We ran PET-OMat-S (machine-learned potential) on Ta$_2$PtSi$_2$ [Immm, No. 71] and found that its volume is 15.4 Å^3/atom.
We ran r²SCAN+D4 on Ne (neon) [Fm$\bar{3}$m, No. 225] and found that its volume is 17.3 Å^3/atom.
When BaCa2NP [P4/mmm] (at 1.5 GPa) is calculated with DFT-LDA, the volume is 22.7 Å^3/atom.
We ran PET-OMAD-S (machine-learned potential) on Cd3HgS4 [Amm2] (+0.75% biaxial strain in the (010) plane) and found that its volume is 26.3 Å^3/atom.
We ran PET-MAD-S 1.6 (machine-learned potential) on PdSn [Pnma] (+1.6% uniaxial strain along [010]) and found that its volume is 19.6 Å^3/atom. Experiment gives unstrained PdSn (Pnma) a volume of 18.74 Å³/atom (diffraction).
When CaCuF6 [R-3] is calculated with SevenNet-0 (machine-learned potential), the volume is 13.8 Å^3/atom.
We ran r2SCAN meta-GGA on BaSrCa2As2O [I4mm] and found that its volume is 25.9 Å^3/atom.
We ran BEEF-vdW on BaAl$_2$SnO$_6$ [P4/mmm, No. 123] (at 4 gigapascals) and found that its volume is 10.9 Å^3/atom.
When cubic lead scandium niobate is calculated with r2SCAN meta-GGA, the volume is 13.5 Å^3/atom.
We ran DFT-LDA on BaMgBiTaO$_6$ [F$\bar{4}$3m, No. 216] and found that its volume is 12.5 Å^3/atom.
We ran r2SCAN meta-GGA on In3GaSn4 [Cmmm] and found that its volume is 26.0 Å^3/atom.
When SrPd$_2$In [P6$_3$/mmc, No. 194] is calculated with GGA-PBEsol, the volume is 23.1 Å^3/atom.
We ran GGA-PBEsol on HfCo$_2$P$_2$ [I4/mmm, No. 139] and found that its volume is 12.3 Å^3/atom.
We ran rMS-RPBEl on HfTiP [P$\bar{6}$2m, No. 189] (+1% [11$\bar{2}$0] uniaxial strain) and found that its volume is 16.1 Å^3/atom.
When Mg6Si2NF [Fm-3m] (-1.6% biaxial strain in the (111) plane) is calculated with B3LYP, the volume is 15.4 Å^3/atom.
We ran GGA-PBEsol on Ca2CuO3 [Immm] (at 5 GPa) and found that its volume is 11.7 Å^3/atom. Experiment gives Ca2CuO3 (Immm) at ambient pressure a volume of 12.56 Å³/atom (diffraction).
When MgHg$_4$S$_4$Se [Imm2, No. 44] is calculated with vdW-DF3-opt2, the volume is 26.0 Å^3/atom.
When CdMnS$_2$ [R3m, No. 160] is calculated with GGA-PBEsol (remark: not the ground state), the volume is 22.9 Å^3/atom.
We ran BEEF-vdW on PdNi2InSb [P3m1] (+2% biaxial strain in the (0001) plane) and found that its volume is 17.7 Å^3/atom.
When Be$_2$SnPbBi$_4$ [I$\bar{4}$, No. 82] is calculated with optPBE-vdW, the volume is 32.6 Å^3/atom.
When Ag$_3$Ru$_4$ [R$\bar{3}$m, No. 166] (biaxially strained by -2% in the (0001) plane) is calculated with GGA-PBEsol, the volume is 14.4 Å^3/atom.
When Pb$_4$SnSe$_3$Te$_2$ [I4mm, No. 107] (biaxially strained by -2% in the (001) plane) is calculated with PET-OMAD-S (machine-learned potential), the volume is 29.1 Å^3/atom.
We ran GGA-PBEsol on Pt$_3$Pd$_4$Sn [C2/m, No. 12] and found that its volume is 15.3 Å^3/atom.
When Co$_3$Ni$_7$ [Amm2, No. 38] (+1% [100] uniaxial strain) is calculated with PET-OMat-S (machine-learned potential), the volume is 10.8 Å^3/atom.